Simulation summary

Calculations on hexagonal KCaP in P63/mmc with r²SCAN yield a modulus of rigidity of 26 GPa and a Young's modulus of 64 GPa.

Experimentally, Ti2CN (alloy, Fm-3m) has a Young's modulus of 430 GPa (sound velocity). With r²SCAN, we obtain for Ti2CN in P63/mmc a modulus of rigidity of 187 GPa and a Young's modulus of 457 GPa.